Compound; Symmetry; System; Theory; Result; experiment
Au4Ag3Al; #123; neutral silver vacancy defect (site 1 of 2), supercell size: 32 atoms, reference: pure elements; PBEsol; defect formation energy 1.0 eV; -
As2S5 (diarsenic pentasulfide); #15; substitutional selenium on the sulfur site (site 2 of 3), 10% Se doping; DD-r2SCANH; "computed largest energy gap near the Fermi level 2.277 eV; computed HOMO-LUMO gap 2.277 eV"; undoped As2S5 (amorphous): optical gap = 2.2 eV (optical absorption edge)
Mo3N2; #15; neutral molybdenum vacancy defect, calculated in a cell of 30 atoms; r2SCAN+SOC; electronic DOS in a window of about ±0.4 eV centered on the Fermi energy 0.538 states/eV per atom; -
Au9In3BiSb2; #146; -; r2SCAN; electronic DOS in a window of about ±0.4 eV centered on the Fermi energy 0.312 states/eV per atom; -
α-zirconium monosilicide; #62; -; r2SCAN; electronic DOS in a window of about ±0.4 eV centered on the Fermi energy 0.290 states/eV per atom; -
Rh5CoAl4 (110); #123; 4.2-Å-thick slab; vdW-DF; computed band-gap energy 0.0 eV; -
KCO2H (100); #63; 11.7-Å-thick slab; PBEsol; electron affinity (EA) 2.6 eV; -
Heusler MnFe2Ge; -; -; LDA; net magnetization 0.8 Bohr magnetons per atom; MnFe2Ge (alloy, P63/mmc): saturation moment per atom = 1.275 μB (10 K, SQUID magnetometry up to 5 T)